{"formula": "zircon-type scandium(III) phosphate", "xc": "PET-OMAD-S (machine-learned potential)", "remark": "without LO-TO splitting", "top optical phonon [cm⁻¹]": 1052}
{"formula": "2H-carborundum", "sg": "#186", "case": "(0001) in-plane biaxial strain of +3%", "xc": "DFT (PBEsol)", "remark": "without LO-TO splitting", "top optical phonon [cm⁻¹]": 806, "measured": "unstrained SiC (3C (zinc blende), F-43m): highest zone-centre phonon = 797.5 cm⁻¹ (292 K, FTIR reflectance)"}
{"formula": "cubic perovskite potassium magnesium hydride", "xc": "SCAN", "remark": "without LO-TO splitting", "top optical phonon [cm⁻¹]": 1173}
{"formula": "fluorite-type Ga2Pt", "sg": "#225", "xc": "DFT (PBEsol)", "remark": "without LO-TO splitting", "top optical phonon [cm⁻¹]": 171}